{"compound": "Ca1 O6 Ru1 Sr1 Y1", "space_group": "Pc, monoclinic", "method": "r²SCAN", "volume [Å³/atom]": 13}
{"compound": "SrV4O10", "space_group": "Cm", "method": "r2SCAN+U", "volume [Å³/atom]": 13}
{"compound": "Bi2 Ni1", "space_group": "C2/m, monoclinic", "method": "r2SCAN+rVV10", "volume [Å³/atom]": 23}
{"compound": "As3 Ni5 Sr1", "space_group": "Cmcm, orthorhombic", "method": "r²SCAN", "volume [Å³/atom]": 15}
{"compound": "Gd1 O9 Ta3", "space_group": "C2/m, monoclinic", "method": "r²SCAN", "volume [Å³/atom]": 12}
{"compound": "ScInTe3", "space_group": "Cmc21", "method": "r2SCAN+rVV10", "volume [Å³/atom]": 33}
{"compound": "Ba2 Bi2 O1 Zn2", "space_group": "P63/mmc, hexagonal", "method": "r2SCAN+rVV10", "volume [Å³/atom]": 27}
{"compound": "Ca6 Mn1 N5", "space_group": "P63/mcm, hexagonal", "method": "r²SCAN", "volume [Å³/atom]": 17}
{"compound": "monoclinic RbTaO3", "space_group": "C2/m, monoclinic", "method": "r²SCAN", "volume [Å³/atom]": 17, "lab value": "volume 16.53 Å³/atom (diffraction)"}
{"compound": "antifluorite Li2Se", "space_group": "Fm-3m", "method": "r²SCAN", "volume [Å³/atom]": 18, "lab value": "volume 18.05 Å³/atom (diffraction)"}
{"compound": "As3 C1 V5", "space_group": "P63/mcm, hexagonal", "method": "r²SCAN", "volume [Å³/atom]": 13}
{"compound": "MgGe2Te3", "space_group": "Immm", "method": "r2SCAN+rVV10", "volume [Å³/atom]": 26}